{"compound": "CsLiHgCl4", "space_group": "#40", "method": "r2SCAN+rVV10", "enthalpy of formation [eV per atom]": -1.63}
{"compound": "Li4CuCl5", "space_group": "#13", "method": "r²SCAN", "enthalpy of formation [eV per atom]": -1.75}
{"compound": "CsHfF5", "space_group": "#62", "method": "r²SCAN", "density [g/cm^3]": 4.97, "energy relative to competing phases [meV/atom]": 52, "E_coh per atom [eV per atom]": 5.46}
{"compound": "Rb2K2AuBi", "space_group": "#187", "method": "r2SCAN+rVV10", "modulus of rigidity [GPa]": 7, "elastic modulus [GPa]": 18}
{"compound": "Mn5FeIr2Ge", "space_group": "Pmn21", "method": "r²SCAN", "magnetic moment per atom [μB per atom]": 0.00}
{"compound": "Dy2MgRh", "space_group": "#225", "method": "r²SCAN", "remark": "4f moments left out", "magnetic moment per atom [μB per atom]": 0.00}
{"compound": "Mn4AsCl5", "space_group": "P31m", "method": "r2SCAN+U", "average volume per atom [Å3/atom]": 28.9}
{"compound": "LiSrAlP2", "space_group": "#14", "method": "GGA-PBE", "density [g/cm^3]": 2.87, "energy relative to competing phases [meV/atom]": -66, "E_coh per atom [eV per atom]": 3.68}
{"compound": "Cs2PbHgF6", "space_group": "#225", "method": "r2SCAN+rVV10", "density [g/cm^3]": 6.40, "energy relative to competing phases [meV/atom]": 7, "E_coh per atom [eV per atom]": 3.56}
{"compound": "YPt2Si2", "space_group": "#139", "system": "spin-restricted", "method": "r²SCAN", "B0 [GPa]": 158}
{"compound": "Sc3CrC4", "space_group": "Immm", "method": "r²SCAN", "B0 [GPa]": 171}
{"compound": "Ba2La3Cu4O11", "space_group": "I4mm", "method": "r²SCAN", "average volume per atom [Å3/atom]": 14.0}
{"compound": "Ne2MoS2", "space_group": "#164", "method": "G₀W₀@r2SCAN", "lowest direct r2SCAN+G0W0 bandgap [eV]": 2.34, "smallest vertical gap minus band gap by single-shot GW on r2SCAN orbitals [eV]": 0.58}
{"compound": "CsCaBi", "space_group": "#129", "method": "HSEsol", "theoretical direct band gap [eV]": 1.79, "density [g/cm^3]": 4.81, "energy relative to competing phases [meV/atom]": -108}
{"compound": "K2PdP2", "space_group": "Cmcm", "method": "GGA-PBE", "average volume per atom [Å3/atom]": 27.2, "measured": "volume 26.05 Å³/atom (diffraction)"}
{"compound": "MnHPO4", "space_group": "#9", "method": "r2SCAN+U", "largest site-resolved magnetic moment [Bohr magnetons]": 4.26, "Js [T]": 0.00, "lowest energy among non-FM spin configurations, referenced to FM [meV per magnetic atom]": -5}
{"compound": "K3Al3S4I4", "space_group": "C2", "method": "GGA-PBE", "average volume per atom [Å3/atom]": 45.2}
{"compound": "Cs3PtI", "space_group": "#221", "method": "r2SCAN+rVV10", "average volume per atom [Å3/atom]": 52.8}
{"compound": "Mn2MoO6", "space_group": "#149", "method": "r2SCAN+U", "density [g/cm^3]": 5.13, "energy relative to competing phases [meV/atom]": 64}
{"compound": "BaMnCoAs2", "space_group": "#123", "method": "r²SCAN", "enthalpy of formation [eV per atom]": -0.80}
{"compound": "SrMnSi", "space_group": "#129", "method": "r²SCAN", "density [g/cm^3]": 4.03, "energy relative to competing phases [meV/atom]": -53, "E_coh per atom [eV per atom]": 3.69, "D(EF) [per eV per atom]": 0.03}
{"compound": "YBC", "space_group": "Cmcm", "method": "GGA-PBE", "average volume per atom [Å3/atom]": 12.9}
{"compound": "α-Fe2O3", "method": "r²SCAN", "average volume per atom [Å3/atom]": 10.3, "measured": "volume 10.06 Å³/atom (diffraction)"}
{"compound": "CrVICl3", "space_group": "#15", "method": "a study of an altermagnet's splitting in HSE06 (with r2SCAN+U+rVV10's k-mesh correction)", "HSE06-calculated average altermagnetic (AM) splitting of opposite-spin bands [eV]": 0.058}
{"compound": "(SOCl2)(POCl3)", "space_group": "#4", "method": "r2SCAN+D4", "magnetic moment per atom [μB per atom]": 0.00}
{"compound": "V2Fe8C", "space_group": "#65", "method": "r²SCAN", "largest site-resolved magnetic moment [Bohr magnetons]": 2.83, "Js [T]": 1.70, "absolute spin polarisation at the Fermi level [%]": 7, "lowest energy among non-FM spin configurations, referenced to FM [meV per magnetic atom]": 72.2}
{"compound": "K3BiO4", "space_group": "#31", "method": "GGA-PBE", "average volume per atom [Å3/atom]": 24.0, "measured": "K3BiO4 (P-1): volume 18.71 Å³/atom (diffraction)"}
{"compound": "BaZnSi", "space_group": "#194", "method": "GGA-PBE", "theoretical bandgap energy [eV]": 0.00}
{"compound": "La3EuIr2Si6", "space_group": "P6/mmm", "method": "r²SCAN", "B0 [GPa]": 98}
{"compound": "ZnAl2S4", "space_group": "I-42m", "method": "a fit to the RPA's screening (on r2SCAN's bands)", "range-separation parameter [Å⁻¹]": 1.26}
{"compound": "CsNdS2", "space_group": "P63/mmc", "method": "r2SCAN+rVV10", "average volume per atom [Å3/atom]": 30.8}
{"compound": "Li2MgSnSe4", "space_group": "I-4", "method": "HSE", "theoretical bandgap energy [eV]": 2.81, "measured": "Li2MgSnSe4 (orthorhombic diamond-like, Pmn21): band gap 2.62 eV (powder, 300 K, UV-vis-NIR diffuse reflectance)"}